Simulation summary

[a learned potential, on a structure that the potential relaxed and DFT didn't] Ag1 Mg2 Ru3 Sn2 in P-4m2, tetragonal: MLIP-relaxed volume (no DFT relaxation) = 15.92 Å3/atom, MLIP formation energy (MLIP-relaxed structure, no DFT relaxation) = -0.171 eV per atom, MLP-predicted formation energy with respect to competing phases for a structure relaxed by the MLP only, without DFT = 27 meV per atom
[a learned potential, on a structure that the potential relaxed and DFT didn't] Al1 Li6 Sn1 in Fm-3m, cubic: MLIP-relaxed volume (no DFT relaxation) = 17.75 Å3/atom, MLIP formation energy (MLIP-relaxed structure, no DFT relaxation) = -0.163 eV per atom, MLP-predicted formation energy with respect to competing phases for a structure relaxed by the MLP only, without DFT = 159 meV per atom
[a learned potential, on a structure that the potential relaxed and DFT didn't] Rh4 Sb13 Y9 Zr4 in Imm2, orthorhombic: MLIP-relaxed volume (no DFT relaxation) = 25.63 Å3/atom, MLIP formation energy (MLIP-relaxed structure, no DFT relaxation) = -1.211 eV per atom, MLP-predicted formation energy with respect to competing phases for a structure relaxed by the MLP only, without DFT = 37 meV per atom
[a learned potential, on a structure that the potential relaxed and DFT didn't] beryllium carbonate (BeCO3) in P21/c, monoclinic: MLIP-relaxed volume (no DFT relaxation) = 10.20 Å3/atom, MLIP formation energy (MLIP-relaxed structure, no DFT relaxation) = -2.080 eV per atom, MLP-predicted formation energy with respect to competing phases for a structure relaxed by the MLP only, without DFT = 97 meV per atom [measured: BeCO3 (phase not stated): formation enthalpy = -2.12 eV/atom (298.15 K)]
[a learned potential, on a structure that the potential relaxed and DFT didn't] La2 Pt1 Sn1 in Amm2, orthorhombic: MLIP-relaxed volume (no DFT relaxation) = 27.94 Å3/atom, MLIP formation energy (MLIP-relaxed structure, no DFT relaxation) = -0.955 eV per atom, MLP-predicted formation energy with respect to competing phases for a structure relaxed by the MLP only, without DFT = 73 meV per atom
[a learned potential, on a structure that the potential relaxed and DFT didn't] Ce1 O5 Y2 in Imm2, orthorhombic: MLIP-relaxed volume (no DFT relaxation) = 14.45 Å3/atom, MLIP formation energy (MLIP-relaxed structure, no DFT relaxation) = -3.823 eV per atom, MLP-predicted formation energy with respect to competing phases for a structure relaxed by the MLP only, without DFT = 103 meV per atom
[a learned potential, on a structure that the potential relaxed and DFT didn't] CaSiB2O6 in P1: MLIP-relaxed volume (no DFT relaxation) = 9.74 Å3/atom, MLIP formation energy (MLIP-relaxed structure, no DFT relaxation) = -3.028 eV per atom, MLP-predicted formation energy with respect to competing phases for a structure relaxed by the MLP only, without DFT = 88 meV per atom
[a learned potential, on a structure that the potential relaxed and DFT didn't] YTi2Se4 in C2/m: MLIP-relaxed volume (no DFT relaxation) = 21.67 Å3/atom, MLIP formation energy (MLIP-relaxed structure, no DFT relaxation) = -1.547 eV per atom, MLP-predicted formation energy with respect to competing phases for a structure relaxed by the MLP only, without DFT = 78 meV per atom
[a learned potential, on a structure that the potential relaxed and DFT didn't] Al3 Co2 O20 V5 in Cmcm, orthorhombic: MLIP-relaxed volume (no DFT relaxation) = 10.61 Å3/atom, MLIP formation energy (MLIP-relaxed structure, no DFT relaxation) = -2.433 eV per atom, MLP-predicted formation energy with respect to competing phases for a structure relaxed by the MLP only, without DFT = 20 meV per atom
[a learned potential, on a structure that the potential relaxed and DFT didn't] B2 Na3 O6 Sc1 in P-1, triclinic: MLIP-relaxed volume (no DFT relaxation) = 10.98 Å3/atom, MLIP formation energy (MLIP-relaxed structure, no DFT relaxation) = -2.769 eV per atom, MLP-predicted formation energy with respect to competing phases for a structure relaxed by the MLP only, without DFT = 6 meV per atom [measured: B2 Na3 O6 Sc1 (P21/c): volume = 11.13 Å³/atom (153 K, diffraction)]
[a learned potential, on a structure that the potential relaxed and DFT didn't] Bi4 Na2 Ni2 O11 in P-1, triclinic: MLIP-relaxed volume (no DFT relaxation) = 14.15 Å3/atom, MLIP formation energy (MLIP-relaxed structure, no DFT relaxation) = -1.049 eV per atom, MLP-predicted formation energy with respect to competing phases for a structure relaxed by the MLP only, without DFT = 199 meV per atom
[a learned potential, on a structure that the potential relaxed and DFT didn't] tetraberyllium boride (Be4B) in Pnma, orthorhombic: MLIP-relaxed volume (no DFT relaxation) = 7.70 Å3/atom, MLIP formation energy (MLIP-relaxed structure, no DFT relaxation) = 0.083 eV per atom, MLP-predicted formation energy with respect to competing phases for a structure relaxed by the MLP only, without DFT = 112 meV per atom [measured: Be4B (P4/nmm): volume = 8.00 Å³/atom (diffraction), formation enthalpy = -18.8 kcal/mol (298 K)]
[a learned potential, on a structure that the potential relaxed and DFT didn't] Co4 In1 Ti2 Tl1 in R-3m, rhombohedral: MLIP-relaxed volume (no DFT relaxation) = 13.99 Å3/atom, MLIP formation energy (MLIP-relaxed structure, no DFT relaxation) = -0.170 eV per atom, MLP-predicted formation energy with respect to competing phases for a structure relaxed by the MLP only, without DFT = 65 meV per atom
[a learned potential, on a structure that the potential relaxed and DFT didn't] Al1 Br2 F1 O6 in C2/c, monoclinic: MLIP-relaxed volume (no DFT relaxation) = 14.10 Å3/atom, MLIP formation energy (MLIP-relaxed structure, no DFT relaxation) = -0.904 eV per atom, MLP-predicted formation energy with respect to competing phases for a structure relaxed by the MLP only, without DFT = 231 meV per atom
[a learned potential, on a structure that the potential relaxed and DFT didn't] Rb5 Tb2 Te3 in P-6m2, hexagonal: MLIP-relaxed volume (no DFT relaxation) = 50.67 Å3/atom, MLIP formation energy (MLIP-relaxed structure, no DFT relaxation) = -0.912 eV per atom, MLP-predicted formation energy with respect to competing phases for a structure relaxed by the MLP only, without DFT = 112 meV per atom
[a learned potential, on a structure that the potential relaxed and DFT didn't] N3 Ru1 Sr2 in Immm, orthorhombic: MLIP-relaxed volume (no DFT relaxation) = 15.64 Å3/atom, MLIP formation energy (MLIP-relaxed structure, no DFT relaxation) = -0.328 eV per atom, MLP-predicted formation energy with respect to competing phases for a structure relaxed by the MLP only, without DFT = 119 meV per atom
[a learned potential, on a structure that the potential relaxed and DFT didn't] VMo2C2 in Pca21: MLIP-relaxed volume (no DFT relaxation) = 11.10 Å3/atom, MLIP formation energy (MLIP-relaxed structure, no DFT relaxation) = -0.207 eV per atom, MLP-predicted formation energy with respect to competing phases for a structure relaxed by the MLP only, without DFT = 99 meV per atom
[a learned potential, on a structure that the potential relaxed and DFT didn't] Ge2 Ni1 Zr2 in P4/mbm, tetragonal: MLIP-relaxed volume (no DFT relaxation) = 16.79 Å3/atom, MLIP formation energy (MLIP-relaxed structure, no DFT relaxation) = -0.726 eV per atom, MLP-predicted formation energy with respect to competing phases for a structure relaxed by the MLP only, without DFT = 129 meV per atom
[a learned potential, on a structure that the potential relaxed and DFT didn't] Ca1 Li2 Mg1 N2 in P21/m, monoclinic: MLIP-relaxed volume (no DFT relaxation) = 12.21 Å3/atom, MLIP formation energy (MLIP-relaxed structure, no DFT relaxation) = -0.706 eV per atom, MLP-predicted formation energy with respect to competing phases for a structure relaxed by the MLP only, without DFT = 43 meV per atom
[a learned potential, on a structure that the potential relaxed and DFT didn't] B2 Na1 O6 V1 in C2/c, monoclinic: MLIP-relaxed volume (no DFT relaxation) = 10.77 Å3/atom, MLIP formation energy (MLIP-relaxed structure, no DFT relaxation) = -2.519 eV per atom, MLP-predicted formation energy with respect to competing phases for a structure relaxed by the MLP only, without DFT = 46 meV per atom
[a learned potential, on a structure that the potential relaxed and DFT didn't] RbLi5O3 in P-6: MLIP-relaxed volume (no DFT relaxation) = 10.75 Å3/atom, MLIP formation energy (MLIP-relaxed structure, no DFT relaxation) = -1.778 eV per atom, MLP-predicted formation energy with respect to competing phases for a structure relaxed by the MLP only, without DFT = 150 meV per atom
[a learned potential, on a structure that the potential relaxed and DFT didn't] ordered PtSn0.5Si0.5 in Pmn21, orthorhombic: MLIP-relaxed volume (no DFT relaxation) = 16.77 Å3/atom, MLIP formation energy (MLIP-relaxed structure, no DFT relaxation) = -0.588 eV per atom, MLP-predicted formation energy with respect to competing phases for a structure relaxed by the MLP only, without DFT = 36 meV per atom
[a learned potential, on a structure that the potential relaxed and DFT didn't] Bi1 Cs2 F5 O1 in I4mm, tetragonal: MLIP-relaxed volume (no DFT relaxation) = 21.52 Å3/atom, MLIP formation energy (MLIP-relaxed structure, no DFT relaxation) = -2.259 eV per atom, MLP-predicted formation energy with respect to competing phases for a structure relaxed by the MLP only, without DFT = 146 meV per atom
[a learned potential, on a structure that the potential relaxed and DFT didn't] sodium orthosilicate (Na4SiO4) in P1, triclinic: MLIP-relaxed volume (no DFT relaxation) = 14.07 Å3/atom, MLIP formation energy (MLIP-relaxed structure, no DFT relaxation) = -2.289 eV per atom, MLP-predicted formation energy with respect to competing phases for a structure relaxed by the MLP only, without DFT = 90 meV per atom [measured: Na4SiO4 (P-1): volume = 12.71 Å³/atom (diffraction); Na4SiO4 (monoclinic): formation enthalpy = -2101.2 kJ/mol (298 K)]
[a learned potential, on a structure that the potential relaxed and DFT didn't] Ba3 Cl2 Sn1 in Cmcm, orthorhombic: MLIP-relaxed volume (no DFT relaxation) = 36.95 Å3/atom, MLIP formation energy (MLIP-relaxed structure, no DFT relaxation) = -1.793 eV per atom, MLP-predicted formation energy with respect to competing phases for a structure relaxed by the MLP only, without DFT = 65 meV per atom
[a learned potential, on a structure that the potential relaxed and DFT didn't] Mn2PO5 in C2/c: MLIP-relaxed volume (no DFT relaxation) = 11.33 Å3/atom, MLIP formation energy (MLIP-relaxed structure, no DFT relaxation) = -2.352 eV per atom, MLP-predicted formation energy with respect to competing phases for a structure relaxed by the MLP only, without DFT = 25 meV per atom
[a learned potential, on a structure that the potential relaxed and DFT didn't] B1 Co1 O3 in C2/c, monoclinic: MLIP-relaxed volume (no DFT relaxation) = 7.34 Å3/atom, MLIP formation energy (MLIP-relaxed structure, no DFT relaxation) = -1.966 eV per atom, MLP-predicted formation energy with respect to competing phases for a structure relaxed by the MLP only, without DFT = 39 meV per atom
[a learned potential, on a structure that the potential relaxed and DFT didn't] Fe5 Li1 N2 Rh2 in I4/mmm, tetragonal: MLIP-relaxed volume (no DFT relaxation) = 11.12 Å3/atom, MLIP formation energy (MLIP-relaxed structure, no DFT relaxation) = -0.111 eV per atom, MLP-predicted formation energy with respect to competing phases for a structure relaxed by the MLP only, without DFT = 53 meV per atom
[a learned potential, on a structure that the potential relaxed and DFT didn't] Cu1 H6 K1 Mn2 in R32, rhombohedral: MLIP-relaxed volume (no DFT relaxation) = 10.59 Å3/atom, MLIP formation energy (MLIP-relaxed structure, no DFT relaxation) = 0.114 eV per atom, MLP-predicted formation energy with respect to competing phases for a structure relaxed by the MLP only, without DFT = 185 meV per atom
[a learned potential, on a structure that the potential relaxed and DFT didn't] nickel molybdate (NiMoO4) in I41md, tetragonal: MLIP-relaxed volume (no DFT relaxation) = 10.63 Å3/atom, MLIP formation energy (MLIP-relaxed structure, no DFT relaxation) = -1.710 eV per atom, MLP-predicted formation energy with respect to competing phases for a structure relaxed by the MLP only, without DFT = 82 meV per atom [measured: NiMoO4 (C2/m): formation enthalpy = -251.3 kcal/mol (298 K)]
[a learned potential, on a structure that the potential relaxed and DFT didn't] Tl2Co3O8 in R-3m: MLIP-relaxed volume (no DFT relaxation) = 11.05 Å3/atom, MLIP formation energy (MLIP-relaxed structure, no DFT relaxation) = -1.058 eV per atom, MLP-predicted formation energy with respect to competing phases for a structure relaxed by the MLP only, without DFT = 26 meV per atom
[a learned potential, on a structure that the potential relaxed and DFT didn't] Cl1 Nb1 O5 W1 in P21, monoclinic: MLIP-relaxed volume (no DFT relaxation) = 15.99 Å3/atom, MLIP formation energy (MLIP-relaxed structure, no DFT relaxation) = -2.317 eV per atom, MLP-predicted formation energy with respect to competing phases for a structure relaxed by the MLP only, without DFT = 10 meV per atom